Simulation summary

At the optB88-vdW level, LaHfAs [P4/nmm] shows a volume of 24.8 Å³ per atom. According to MS1, Sc3InN4 [Cmmm] has a volume of 11.9 Å³ per atom. According to rVV10, InGaS2 [R3m] (under uniaxial strain of -1% in the [0001] direction) has a volume of 24.5 Å³ per atom. According to HSE06 hybrid DFT, MgRuNiAl [F-43m] has a volume of 13.1 Å³ per atom. According to HSE06 hybrid DFT, Ti3Co [Immm] has a volume of 14.7 Å³ per atom. According to HSE06 hybrid DFT, rock-salt SnSe [Fm-3m] (remark: doubtful: the cell's symmetry or starting geometry may have kept it from a lower structure) has a volume of 27.0 Å³ per atom. Experimentally, it has a volume of 27.27 Å³/atom (diffraction). According to DFT (PBEsol), Sb3Se2 [R-3m] has a volume of 26.9 Å³ per atom. At the SG4 level, Sr3CaS3O [P4/mmm] shows a volume of 23.8 Å³ per atom. According to BEEF-vdW, Sc2HfCu [P4/mmm] (under uniaxial strain of +1% in the [001] direction) has a volume of 20.3 Å³ per atom. According to DFT (PBEsol), La2ZnO4 [I4/mmm] has a volume of 14.3 Å³ per atom. According to DFT-LDA, NaTaN2 [R-3m] has a volume of 11.4 Å³ per atom. According to DFT (PBEsol), SiGe3 [R-3m] has a volume of 22.0 Å³ per atom. At the HSE06 hybrid DFT level, Zr2PdCu [P4/mmm] shows a volume of 18.0 Å³ per atom. At the PET-OMAD-S (machine-learned potential) level, In5P2As2Sb [I-4m2] shows a volume of 28.2 Å³ per atom. According to r2SCAN meta-GGA, HfTi2V6Mn3 [Immm] (-3.6% biaxial strain in the (001) plane) has a volume of 13.0 Å³ per atom. At the PET-MAD-S 1.6 (machine-learned potential) level, Au2TeS [Cmc21] shows a volume of 25.5 Å³ per atom. According to Stillinger-Weber (force field), Si [Ia-3] (-0.8% equibiaxial strain in (001)) has a volume of 17.7 Å³ per atom. In experiments on unstrained Si (Ia-3), the volume is 18.26 Å³/atom (diffraction). According to PET-OMAD-S (machine-learned potential), HfSnO4 [I41/amd] has a volume of 12.9 Å³ per atom. At the MS1 level, AgScSiSe4 [I-4] shows a volume of 26.7 Å³ per atom. At the MS0 level, AgGaSe2 [P-4m2] shows a volume of 24.8 Å³ per atom. Experiment gives AgGaSe2 (I-42d) a volume of 24.26 Å³/atom (diffraction). At the r2SCAN+rVV10 level, Pb2Sn2S3Te [Amm2] shows a volume of 26.7 Å³ per atom. At the r2SCAN meta-GGA level, Ti4PAsBiSb [P2/m] (-3% equibiaxial strain in (001)) shows a volume of 18.6 Å³ per atom. At the GFN1-xTB (tight binding) level, Ga2Al2PAs3 [Fmm2] (-1.5% equibiaxial strain in (001)) shows a volume of 22.2 Å³ per atom. According to SevenNet-l3i5 (machine-learned potential), V4GaPb [P4/mmm] has a volume of 15.5 Å³ per atom. According to r2SCAN+rVV10, ScRhPd2 [P4/mmm] has a volume of 15.2 Å³ per atom. At the HSE06 hybrid DFT level, Ti2HfBi [P4/mmm] shows a volume of 19.9 Å³ per atom. According to r2SCAN meta-GGA, Nb5W [C2/m] has a volume of 17.6 Å³ per atom. According to DFT (PBEsol), Rb2K3LiO2Te [Pmm2] has a volume of 29.7 Å³ per atom. At the DFT (PBEsol) level, Y2C [P-3m1] shows a volume of 22.5 Å³ per atom. When Y2C (R-3m) is measured, the volume is 22.71 Å³/atom (diffraction). At the PET-OMat-S (machine-learned potential) level, Al4Sb3As [Pm-3m] shows a volume of 22.6 Å³ per atom. According to DFT (PBEsol), CdCaTe2 [P4/mmm] has a volume of 29.3 Å³ per atom. According to PBEsol+D3(BJ), monoclinic BaCO3 [P21/m] has a volume of 14.9 Å³ per atom. As measured, BaCO3 (Pnma) has a volume of 15.19 Å³/atom (diffraction).